First-principles data

Calculations on YTlBr4 [Cmmm] with PBEsol yield a mean electron effective mass of 0.85 electron masses. Calculations on Na2TaNbO6 [Amm2] with PBEsol (remark: doubtful) yield a mean electron effective mass of 2.23 electron masses. With PBE+D3(BJ), we obtain for ordered ZnTe0.75S0.25 [P-43m] a mean electron effective mass of 0.10 electron masses. Calculations on InScO3 [R32] with PBE yield a mean electron effective mass of 0.35 electron masses. Calculations on Mg6Se5Te [P3m1] with r2SCAN yield a mean electron effective mass of 0.22 electron masses. With PBE, we obtain for ordered HfS1.5Se0.5 [P3m1] (biaxially strained by +1.5% in the (0001) plane) a mean electron effective mass of 0.64 electron masses. Calculations on Y2ScGaN4 [R3m] (same cell size and shape as Y2ScInN4) with PBEsol yield a mean electron effective mass of 0.31 electron masses. Calculations on α-Ga2O3 [R-3c] (-1% biaxial strain in the (0001) plane) with PBE yield a mean electron effective mass of 0.22 electron masses. As measured, Ga2O3 (alpha (corundum, rhombohedral), R-3c) has an electron mass of 0.316 m_e (film, along c, infrared ellipsometry). With PBE, we obtain for CSiO4 [C2221] a mean electron effective mass of 0.57 electron masses. Calculations on Bi3V3N8 [Pm] with PBE (remark: doubtful) yield a mean electron effective mass of 0.71 electron masses. With PBEsol, we obtain for AlNbC2 [P63mc] (remark: doubtful: the gap is so narrow that the bands may be inverted) a mean electron effective mass of 0.36 electron masses. With r2SCAN, we obtain for Mg2TiSiO6 [Cm] (same cell size and shape as Mg2SiGeO6) (remark: doubtful) a mean electron effective mass of 1.76 electron masses. Calculations on ordered WS1.75Te0.25 [P3m1] (ε_[11-20] = -1.5%, uniaxial) with GFN1-xTB (tight binding) (remark: doubtful) yield a mean electron effective mass of 0.88 electron masses. With PBEsol, we obtain for BaPbZr2O6 [I4mm] (biaxially strained by +1.6% in the (001) plane) a mean electron effective mass of 0.58 electron masses. Calculations on CdGa2O4 [I-4] (4 GPa) with PBEsol yield a mean electron effective mass of 0.25 electron masses. Calculations on ordered SnS1.25Se0.75 [Cm] (ε_[010] = +1.5%, uniaxial) with PBE+D3(BJ) yield a mean electron effective mass of 0.34 electron masses. Calculations on CdHgZn3S5 [R3m] (biaxially strained by -0.75% in the (11-20) plane) with LDA yield a mean electron effective mass of 0.11 electron masses. Calculations on Y2Ni2BiSb [R3m] with PBEsol (remark: doubtful: the gap is so narrow that the bands may be inverted) yield a mean electron effective mass of 0.73 electron masses. With r2SCAN, we obtain for a sheet of Sb2Ge3O9 a mean electron effective mass of 5.35 electron masses. With PBE, we obtain for LaB3O6 [C2] (remark: doubtful) a mean electron effective mass of 3.42 electron masses. With WC, we obtain for ZrPtS4 [P2/m] a mean electron effective mass of 0.42 electron masses. Calculations on ordered Cd0.5Zn0.5S [P3m1] (same cell size and shape as CdZnSe2) with TPSS yield a mean electron effective mass of 0.14 electron masses. With PBE, we obtain for Cd4AlVO8 [P2/m] a mean electron effective mass of 0.56 electron masses. Calculations on Ca2AuN [Fm-3m] (at 5 GPa) with PBEsol (remark: doubtful: the gap is so narrow that the bands may be inverted) yield a mean electron effective mass of 0.13 electron masses.